DFT results

We ran HSE06 on monoclinic MnBi2SnO6 (Cm) and found that its maximum local spin moment is 4.046 μB.
Measurements on AlSb (F-43m) find a volume of 28.86 Å³/atom (diffraction). When tetragonal AlSb (aluminum antimonide) (P4/mmm) is calculated with PBE, the volume per atom is 24.5 Å³/atom.
When Al4SnO8 (C2/m) is calculated with r²SCAN, the me* is 0.43 m0.
We ran PBEsol on SnSi3 (Pmn21) (remark: doubtful: the gap is so narrow that the bands may be crossed or inverted) and found that its theoretical lowest direct bandgap is 0.163 eV.
Experiment gives unstrained TiO2 (anatase, I41/amd) a hole mass of 0.8 m_e (298 K). When rutile TiO2 (P42/mnm) (-2.4% uniaxial strain along [001]) is calculated with PBE+D3(BJ)-ATM, the harmonic average of the effective mass of holes over crystal directions is 6.286 m0, the E_strained − E_unstrained is 7.565 meV/atom and the uniaxial stress (tension positive) is -9.761 GPa.
When trigonal InGaPSb (P3m1) (+2.4% biaxial strain in (0001), no Poisson relaxation) is calculated with PBEsol (remark: without LO-TO splitting), the top zone-centre optical mode is 314 cm^-1.
We ran PET-OMat-S (machine-learned potential) on orthorhombic VTiSi4 (F222) and found that its polycrystalline shear modulus in the Voigt-Reuss-Hill approximation is 119.8 GPa and its VRH-averaged elastic modulus E is 286.5 GPa.
We ran PET-OMat-S (machine-learned potential) on hexagonal Nb3AlN4 (P-6m2) and found that its lowest q = 0 optical phonon frequency ν_opt (minus sign if imaginary) is 56.18 cm^-1.
When rhombohedral Y2Sc3N5 (R-3m) is calculated with AM05, the volume per atom is 12.4 Å³/atom.
When CrH2 (Fm-3m) is calculated with r²SCAN (remark: not the ground state; doubtful), the maximum local spin moment is 3.018 μB.
Measurements on unstrained Pd3Fe (Cu3Au type, Pm-3m) find an ordered moment of 2.73 μB (for Fe, 300 K, neutron diffraction and magnetization). We ran PW91 on L12 Pd3Fe (+2.4% biaxial strain in (001), no Poisson relaxation) and found that its D(E) averaged from about 0.2 eV below to about 0.2 eV above EF is 0.729 states/eV per atom, its Fermi velocity averaged over the Fermi surface is 3.303 10⁵ m/s, its spin polarization near the Fermi level is -43.76 % and its maximum local spin moment is 3.408 μB.
We ran PBEsol on α-nickel monosulfide (initial space group P63mc) and found that its D(E) averaged from about 0.2 eV below to about 0.2 eV above EF is 0.661 states/eV per atom and its Fermi velocity averaged over the Fermi surface is 3.348 10⁵ m/s.
We ran MACE-MPA-0 (machine-learned potential) on SnO2 (P3121) and found that its relative energy E_rel (reference: P6222 structure) is -47.24 meV/atom.
We ran SevenNet-0 (machine-learned potential) on trigonal HgZnSTe (P3m1) (at 4.5 GPa) (remark: without LO-TO splitting) and found that its top zone-centre optical mode is 278 cm^-1.
We ran PBE on orthorhombic NaZnF3 (sodium zinc fluoride) (Cmcm) (at 16 GPa) and found that its lattice parameter a is 2.958 Å, its b is 9.488 Å, its c is 7.254 Å, its density is 4.744 g/cm^3, its average nearest-neighbour interatomic distance is 2.033 Å and its ⟨dNN⟩ (Na site, 6-fold coordination) is 2.251 Å.
When tetragonal YScGaN3 (I4mm) is calculated with MACE-MPA-0 (machine-learned potential) (remark: without LO-TO splitting), the top zone-centre optical mode is 574 cm^-1.
We ran HSE06@PBE on monoclinic BaCa3O4 (C2/m) and found that its theoretical lowest direct bandgap is 4.796 eV.
When a nanosheet of BiSbTe3 is calculated with PBE, the ionization potential is 5.23 eV.
We ran PBEsol on trigonal ZrSiC2 (P3m1) (remark: doubtful) and found that its me* is 0.77 m0.
Measurements on BaTiO3 (Amm2) find a refractive index of 2.395 (orthorhombic, at 589 nm, least principal value). Measurements on BaTiO3 (P4mm) find an electronic permittivity of 5.4. We ran PBEsol on orthorhombic BTO and found that its lowest q = 0 optical phonon frequency ν_opt (minus sign if imaginary) is -77.87 cm^-1, its mean electronic dielectric constant ε∞ is 6.026 and its n∞ (orientational average) is 2.455.
As measured, CrTe (P63/mmc) has an ordered moment of 2.45 μB (NiAs type, for Cr). We ran r²SCAN on NiAs-type chromium monotelluride (P6_3/mmc) and found that its D(E) averaged from about 0.2 eV below to about 0.2 eV above EF is 0.353 states/eV per atom, its spin polarization near the Fermi level is 95.69 % and its maximum local spin moment is 3.841 μB.
We ran LDA on rhombohedral BiSbSTe2 (R3m) (+1.2% isotropic strain within the (0001) plane) and found that its me* is 0.36 m0.
We ran r²SCAN on In2O (Pn-3m) (remark: without LO-TO splitting) and found that its top zone-centre optical mode is 324 cm^-1.
Measurements on CoFe (Pm-3m) find a saturation moment per atom of 2.35 μB (CsCl type (B2), atomically ordered). When cubic CoFe (Pm-3m) is calculated with WC, the magnetic moment per atom is 2.20 μ_B/atom.
We ran PBEsol on NbVSi2 (Cmmm) and found that its density of states at the Fermi level is 0.660 states/eV per atom and its Fermi velocity averaged over the Fermi surface is 4.876 10⁵ m/s.
When trigonal HfZrTiN3 (P3m1) is calculated with PBEsol, the lattice parameter a is 3.136 Å, the c is 7.639 Å, the density is 9.177 g/cm^3, the average nearest-neighbour interatomic distance is 2.191 Å, the min. Hf–1NN distance is 2.213 Å and the maximum first-shell bond length around hafnium is 2.219 Å.
We ran PBEsol on hexagonal WSTe (P-6m2) (remark: doubtful: it includes the strain energy of another functional's geometry) and found that its formation energy is -0.44 eV per atom.
When monoclinic PtNi3SiGe3 (Pm) (-1.6% isotropic strain within the (001) plane) is calculated with PET-OMat-S (machine-learned potential), the volume per atom is 14.0 Å³/atom.
When orthorhombic TiCoNi2Al2 (Amm2) is calculated with PBEsol, the formation energy is -0.45 eV per atom.
We ran SevenNet-l3i5 (machine-learned potential) on tetragonal Y2Sc5GaN8 (P4/mmm) (remark: without LO-TO splitting) and found that its top zone-centre optical mode is 635 cm^-1.
When Al4PAs3 (R3m) is calculated with HSE06, the theoretical E_gap is 2.06 eV.
We ran r²SCAN on tetragonal YSc2N3 (I4/mmm) (+2.4% isotropic strain within the (001) plane) and found that its lowest q = 0 optical phonon frequency ν_opt (minus sign if imaginary) is 70.54 cm^-1.